DFT results

According to rev-vdW-DF2, FeSe (iron selenide) (Cmme) (pressure: 2 GPa) has a computed band gap Eg of 0.00 eV. According to r2SCAN, ordered Mg0.25Zn0.75S0.5Te0.5 (P3m1) has a mh* (harmonic average over directions) of 0.317 mₑ. At the PBEsol level, dhcp Al (P63/mmc) shows a density of states within about 0.2 eV of the Fermi energy of 0.397 states/eV per atom and an average band velocity magnitude at EF of 13.06 10⁵ m/s. At the PBE+U level, Mn2Se3O9 (P63/m) shows a net spin moment of 0.57 μB per atom. According to PBEsol, a sheet of HfTiSe2Te2 (+2% biaxial strain in its plane) has an energy difference ΔE with respect to the unstrained lattice of 6.255 meV/atom and an avg. in-plane σ2D (tension > 0) of 1.231 N/m. According to PBE, the Ho-Ni-Al compound HoNiAl4 (Cmcm) has a volume of 17.2 Å^3/atom. According to PW91, the W-Mo-Cu-Al compound WMoCuAl5 (P4/mmm) (biaxial ε∥ = -1.6%, (001) plane) (remark: doubtful) has a density of states within about 0.2 eV of the Fermi energy of 0.127 states/eV per atom. According to PBE, Ti2NbN3 (Immm) (-1.5% uniaxial strain along [100]) has a density of states within about 0.2 eV of the Fermi energy of 0.442 states/eV per atom, an energy difference ΔE with respect to the unstrained lattice of 2.693 meV/atom and a uniaxial stress (+ tensile, − compressive) of -5.690 GPa. At the LDA level, ordered NiGe0.25Si0.75 (R3) (biaxial ε∥ = +1%, (0001) plane) shows a volume of 11.3 Å^3/atom. According to PBEsol, Zn4Te2SSe (Amm2) (at 6 GPa) has an effective mass of electrons of 0.14 mₑ. According to PET-OMat-S (machine-learned potential), the Sc-Cd compound ScCd2 (I41/amd) has a lowest zone-centre optic mode frequency (negative when imaginary) of 47.93 cm-1. At the PBEsol level, Co (Fm-3m) shows a density of states within about 0.2 eV of the Fermi energy of 1.127 states/eV per atom, an average band velocity magnitude at EF of 3.812 10⁵ m/s, a spin polarization near the Fermi level of -73.46 %, a shear modulus (VRH average) of 118.2 GPa, an isotropic Young's modulus in the Voigt–Reuss–Hill (VRH) scheme of 305.3 GPa and an elastic constant C11 of 338.8 GPa. Experiment gives Co (Fm-3m) a Young's modulus of 199.7 GPa (β (fcc), 298 K) and a C11 of 225 GPa (298 K). Experiment gives Co (P63/mmc) a shear modulus of 76.5 GPa. At the r2SCAN level, an atomically thin sheet of HfW2S3Se3 (biaxially strained in plane by +1.5%) (remark: doubtful) shows an E_vac − E_CBM of 5.50 eV. According to LAK, InB4N5 (R3m) has a density of states within about 0.2 eV of the Fermi energy of 0.164 states/eV per atom. According to LDA, MnVN2Br2 (P-6m2) (under biaxial strain of +1.5% in the (0001) plane, other dimensions fixed) has a net spin moment of 0.87 μB per atom. According to PBEsol, ordered Ga0.5Al0.5Sb (R3m) (biaxial ε∥ = -1.2%, (0001) plane) has a unit cell dimension a of 4.291 Å, a cell parameter along the c axis of 21.41 Å, a mass density of 4.964 g cm⁻³, an average nearest-neighbour interatomic distance of 2.640 Å, a distance from aluminum to the closest atom in its first coordination shell of 2.643 Å and a longest Al bond length in the first coordination shell of 2.670 Å. According to PBE, InCrO3 (indium chromium oxide) (Pna21) (under biaxial strain of +2.4% in the (100) plane, other dimensions fixed) has a mh* (harmonic average over directions) of 2.606 mₑ, a highest spin moment of any atom of 2.840 Bohr magnetons, an energy difference ΔE with respect to the unstrained lattice of 13.94 meV/atom and an average in-plane stress (tensile positive) of 8.639 GPa. Experimentally, unstrained InCrO3 (Pnma) has an ordered moment of 2.5 μB (for Cr, 1.5 K, neutron powder diffraction). At the PET-OMAD-S (machine-learned potential) level, BaMgTe4 (barium magnesium telluride) (P21/c) shows an enthalpy of formation of -0.80 eV atom⁻¹. At the GW (G0W0 from PBE) level, LaScO3 (lanthanum scandium oxide) (P3m1) shows a computed band gap Eg of 5.37 eV. In experiments on LaScO3 (Pnma), the band gap is 6.0 eV (onset of optical conductivity). According to PBEsol, YScN2 (yttrium scandium nitride) (P4/mmm) (remark: without LO-TO splitting) has a top zone-centre optical mode of 525 cm-1. At the PBE level, MoSi2-type AlAu2 shows a density of states within about 0.2 eV of the Fermi energy of 0.241 states/eV per atom and an average band velocity magnitude at EF of 11.43 10⁵ m/s. At the PBE level, Na2Nb2O3Se3 (R3) shows a computed band gap Eg of 0.64 eV. At the optB88-vdW level, wurtzite AlSb (biaxial ε∥ = +2.25%, (0001) plane) shows a computed band gap Eg of 0.72 eV. When unstrained AlSb (phase not stated) is measured, the band gap is 1.6 eV (indirect, conduction minimum at X). At the PBE level, ordered Ta0.5Nb0.5C (R-3m) (biaxial ε∥ = +1.2%, (0001) plane) shows a density of states within about 0.2 eV of the Fermi energy of 0.339 states/eV per atom, an average band velocity magnitude at EF of 7.345 10⁵ m/s, an energy difference ΔE with respect to the unstrained lattice of 6.040 meV/atom and an average in-plane stress (tensile positive) of 6.904 GPa.